Simulation summary

hexagonal Zn2Mo3O8 (zinc molybdenum oxide) (P63mc) / r2SCAN0 / calculated smallest direct gap: 3.96 eV; vs measured: smallest direct gap = 1.9 eV (single crystal, photoelectrochemical photocurrent spectrum)
triclinic Cs2In2(Te4O10)(TeO3)2 (P-1), structure from r2SCAN relaxation / QSGW with the vertex / calculated smallest direct gap: 5.90 eV
γ-Ge3N4 (Fd-3m) / vdW-DF3-opt2 / calculated smallest direct gap: 2.07 eV
monoclinic antimony(V) oxide (C2/c) / rVV10 / calculated smallest direct gap: 0.41 eV
gurimite (barium orthovanadate), structure from r2SCAN relaxation / HSE06 / calculated smallest direct gap: 5.55 eV; vs measured: band gap = 3.8 eV (powder, diffuse reflectance)
inyoite (CaB3O3(OH)5·4H2O) / r2SCAN0 / calculated smallest direct gap: 8.00 eV
orthorhombic Tl3AsS4 (Pnma) / r²SCAN / calculated smallest direct gap: 1.97 eV; vs measured: band gap = 1.8 eV
orthorhombic Bi2I4O13 (P212121) / r2SCANh / calculated smallest direct gap: 4.47 eV
alpha-manganese molybdate / r2SCAN+rVV10 / calculated smallest direct gap: 1.83 eV
orthorhombic Cs2ZnGe3Te8 (P212121) / HSE06, corrected for spin-orbit coupling / calculated smallest direct gap: 1.25 eV; vs measured: band gap = 1.07 eV (orthorhombic)
wulfenite (lead molybdate), structure from r2SCAN relaxation / G0W0@PBE / calculated smallest direct gap: 4.40 eV
orthorhombic La3LuSe6 (lanthanum lutetium selenide) (Pnnm), structure relaxed with r2SCAN+rVV10 / TASK / calculated smallest direct gap: 1.36 eV; vs measured: band gap = 1.26 eV (powder, diffuse reflectance)
antifluorite sodium telluride / HSE06, corrected for spin-orbit coupling / calculated smallest direct gap: 2.62 eV
ErPdSb (F-43m) / optB88-vdW (remark: 4f levels left out) / calculated smallest direct gap: 0.68 eV
corundum-type Co4Nb2O9 / r2SCAN0 / calculated smallest direct gap: 4.68 eV
rock salt thulium monotelluride (Fm-3m), valence configuration includes 4f / HSEsol / calculated smallest direct gap: 0.58 eV; vs measured: band gap = 0.3 eV (approximate value)